Simulation summary

When Cu2CoTi (P4mm, #99) is calculated with r2SCAN (remark: doubtful), the electronic DOS in a window of about ±0.2 eV centered on the Fermi energy is 0.521 states/eV per atom.
When hexagonal close-packed rhenium is calculated with rev-vdW-DF2, the electronic DOS in a window of about ±0.2 eV centered on the Fermi energy is 0.803 states/eV per atom.
We ran SCAN on Cu (Fm-3m) (at 3 GPa) and found that its electronic DOS in a window of about ±0.2 eV centered on the Fermi energy is 0.282 states/eV per atom and its mean magnitude of the group velocity on the Fermi surface is 11.47 10⁵ m/s.
We ran LDA on NbSiAs (P4/nmm, #129) and found that its electronic DOS in a window of about ±0.2 eV centered on the Fermi energy is 0.231 states/eV per atom.
When AlCu2Pt (Fm-3m, #225) (in the ZrCu2Al lattice) is calculated with WC, the electronic DOS in a window of about ±0.2 eV centered on the Fermi energy is 0.354 states/eV per atom and the mean magnitude of the group velocity on the Fermi surface is 9.669 10⁵ m/s.
We ran AM05 on ordered Hf0.5Zr0.5Ge0.5Si0.5 (P4/mmm, #123) and found that its electronic DOS in a window of about ±0.2 eV centered on the Fermi energy is 0.244 states/eV per atom and its mean magnitude of the group velocity on the Fermi surface is 4.083 10⁵ m/s.
In experiments on NiAl (Pm-3m), the shear modulus is 71.5 GPa (polycrystal, 295 K), the Young's modulus is 188 GPa (B2, polycrystal, 298 K, stoichiometric), the C11 is 204.6 GPa (single crystal) and the C12 is 143.2 GPa (single crystal). When B2 nickel monoaluminide (Pm-3m, #221) is calculated with PBE, the electronic DOS in a window of about ±0.2 eV centered on the Fermi energy is 0.425 states/eV per atom, the mean magnitude of the group velocity on the Fermi surface is 7.255 10⁵ m/s, the shear modulus (VRH average) is 71.77 GPa, the Young's modulus E in the Hill approximation is 187.2 GPa, the second-order elastic constant C11 is 204.8 GPa and the second-order elastic constant C12 is 136.4 GPa.
We ran PBEsol on VZrCSi (P4/mmm) and found that its electronic DOS in a window of about ±0.2 eV centered on the Fermi energy is 0.582 states/eV per atom, its mean magnitude of the group velocity on the Fermi surface is 3.185 10⁵ m/s, its shear modulus (VRH average) is 89.09 GPa, its Young's modulus E in the Hill approximation is 227.8 GPa, its second-order elastic constant C11 is 337.5 GPa and its second-order elastic constant C12 is 192.9 GPa.
When fluorite-type platinum dialuminide (Fm-3m, #225) (in the PtGa2 lattice) is calculated with r2SCAN, the electronic DOS in a window of about ±0.2 eV centered on the Fermi energy is 0.377 states/eV per atom, the mean magnitude of the group velocity on the Fermi surface is 10.38 10⁵ m/s, the free-carrier plasma energy averaged over all directions is 8.088 eV and the mean ρ_0 × λ over crystal directions is 8.316 10⁻¹⁶ Ω m².
When In3Lu (Pm-3m, #221) is calculated with LDA, the electronic DOS in a window of about ±0.2 eV centered on the Fermi energy is 0.429 states/eV per atom.
When yttrium nickel borocarbide (I4/mmm, #139) (biaxially strained by -3% in the (001) plane, cell otherwise fixed) is calculated with PBE, the electronic DOS in a window of about ±0.2 eV centered on the Fermi energy is 0.480 states/eV per atom, the energy difference ΔE with respect to the unstrained lattice is 28.29 meV atom⁻¹ and the half-trace of the in-plane stress tensor (compression negative) is -14.73 GPa.
We ran PBE on cubic Laves phase Pt2Sr and found that its electronic DOS in a window of about ±0.2 eV centered on the Fermi energy is 0.673 states/eV per atom.
When AlB2-type VB2 (P6/mmm) is calculated with PBE, the electronic DOS in a window of about ±0.2 eV centered on the Fermi energy is 0.419 states/eV per atom and the mean magnitude of the group velocity on the Fermi surface is 4.775 10⁵ m/s.
We ran WC on Zn2SrSb2 (P-3m1, #164) (remark: doubtful) and found that its electronic DOS in a window of about ±0.2 eV centered on the Fermi energy is 0.040 states/eV per atom.
When purple gold (AuAl2) is calculated with PBE+D3, the electronic DOS in a window of about ±0.2 eV centered on the Fermi energy is 0.301 states/eV per atom and the mean magnitude of the group velocity on the Fermi surface is 10.91 10⁵ m/s.
We ran r2SCAN on C15 Au2Na and found that its electronic DOS in a window of about ±0.2 eV centered on the Fermi energy is 0.228 states/eV per atom, its free-carrier plasma energy averaged over all directions is 5.792 eV and its mean ρ_0 × λ over crystal directions is 15.31 10⁻¹⁶ Ω m².
When ZnAuAs (F-43m, #216) is calculated with AM05, the electronic DOS in a window of about ±0.2 eV centered on the Fermi energy is 0.259 states/eV per atom and the mean magnitude of the group velocity on the Fermi surface is 7.701 10⁵ m/s.
We ran r2SCAN on CsCl-type InPd and found that its electronic DOS in a window of about ±0.2 eV centered on the Fermi energy is 0.300 states/eV per atom and its mean magnitude of the group velocity on the Fermi surface is 12.02 10⁵ m/s.
We ran PBEsol on Ni2Ta (I4/mmm, #139) and found that its electronic DOS in a window of about ±0.2 eV centered on the Fermi energy is 0.435 states/eV per atom, its mean magnitude of the group velocity on the Fermi surface is 4.207 10⁵ m/s, its free-carrier plasma energy averaged over all directions is 4.239 eV, its unscreened plasma energy in the basal plane is 4.397 eV, its Drude plasma frequency for light polarized along c is 3.904 eV and its mean ρ_0 × λ over crystal directions is 12.98 10⁻¹⁶ Ω m².
When boron phosphide (P6_3/mmc, #194) is calculated with PBEsol, the electronic DOS in a window of about ±0.2 eV centered on the Fermi energy is 0.268 states/eV per atom, the mean magnitude of the group velocity on the Fermi surface is 10.48 10⁵ m/s and the energy difference ΔE with respect to the zincblende phase is 1116 meV atom⁻¹.
We ran r2SCAN on TiWC2 (P-4m2, #115) (in the WSiC2 lattice) and found that its electronic DOS in a window of about ±0.2 eV centered on the Fermi energy is 0.374 states/eV per atom, its mean magnitude of the group velocity on the Fermi surface is 5.593 10⁵ m/s, its free-carrier plasma energy averaged over all directions is 5.319 eV, its unscreened plasma energy in the basal plane is 5.875 eV, its Drude plasma frequency for light polarized along c is 3.980 eV and its mean ρ_0 × λ over crystal directions is 10.41 10⁻¹⁶ Ω m².
We ran r2SCAN on Hf2MoNbN4 (I-4m2) and found that its electronic DOS in a window of about ±0.2 eV centered on the Fermi energy is 0.521 states/eV per atom.
When HfWC2 (P-6m2, #187) is calculated with WC, the electronic DOS in a window of about ±0.2 eV centered on the Fermi energy is 0.310 states/eV per atom and the mean magnitude of the group velocity on the Fermi surface is 7.139 10⁵ m/s.
We ran r2SCAN on NaTl-type GaLi (remark: doubtful) and found that its electronic DOS in a window of about ±0.2 eV centered on the Fermi energy is 0.079 states/eV per atom.
When trinickel silicide (Pm-3m, #221) (-0.8% uniaxial deformation along [111]) is calculated with PBE (remark: doubtful), the electronic DOS in a window of about ±0.2 eV centered on the Fermi energy is 0.475 states/eV per atom.
When CrB-type calcium monosilicide is calculated with PBEsol, the electronic DOS in a window of about ±0.2 eV centered on the Fermi energy is 0.462 states/eV per atom, the shear modulus (VRH average) is 41.00 GPa, the Young's modulus E in the Hill approximation is 99.16 GPa, the Poisson's ratio (Voigt–Reuss–Hill average) is 0.209, the polycrystalline longitudinal sound velocity is 6.742 km/s and the v_t (polycrystal) is 4.088 km/s.
We ran LDA on Heusler GaPd2Hf (in the HfPd2Al lattice) and found that its electronic DOS in a window of about ±0.2 eV centered on the Fermi energy is 0.567 states/eV per atom and its mean magnitude of the group velocity on the Fermi surface is 4.497 10⁵ m/s.
When Al3Pt2 (P-3m1, #164) (ε = +1% along [0001], all other strain components zero) is calculated with PBEsol, the electronic DOS in a window of about ±0.2 eV centered on the Fermi energy is 0.172 states/eV per atom, the free-carrier plasma energy averaged over all directions is 5.392 eV, the unscreened plasma energy in the basal plane is 5.862 eV, the Drude plasma frequency for light polarized along c is 4.301 eV, the mean ρ_0 × λ over crystal directions is 17.38 10⁻¹⁶ Ω m² and the resistivity–mean free path product in the basal plane is 14.68 10⁻¹⁶ Ω m².
We ran PBE on D022 NbAl3 (I4/mmm) (+1% uniaxial strain along [110]) and found that its electronic DOS in a window of about ±0.2 eV centered on the Fermi energy is 0.135 states/eV per atom, its energy difference ΔE with respect to the unstrained lattice is 1.422 meV atom⁻¹ and its uniaxial stress σ (positive in tension) is 2.816 GPa.
When tetragonal diplatinum silicide ((001) plane strained biaxially by -1%) is calculated with LDA, the electronic DOS in a window of about ±0.2 eV centered on the Fermi energy is 0.237 states/eV per atom, the mean magnitude of the group velocity on the Fermi surface is 11.08 10⁵ m/s, the energy difference ΔE with respect to the unstrained lattice is 3.645 meV atom⁻¹ and the half-trace of the in-plane stress tensor (compression negative) is -3.890 GPa.
When Ga2Au (Fm-3m, #225) (-1.2% uniaxial deformation along [001]) is calculated with PBEsol, the electronic DOS in a window of about ±0.2 eV centered on the Fermi energy is 0.304 states/eV per atom, the mean magnitude of the group velocity on the Fermi surface is 11.25 10⁵ m/s, the free-carrier plasma energy averaged over all directions is 7.658 eV, the unscreened plasma energy in the basal plane is 7.692 eV, the Drude plasma frequency for light polarized along c is 7.588 eV and the mean ρ_0 × λ over crystal directions is 10.19 10⁻¹⁶ Ω m².
When L12 ZrAl3 (Pm-3m) is calculated with RPBE+SOC, the electronic DOS in a window of about ±0.2 eV centered on the Fermi energy is 0.450 states/eV per atom.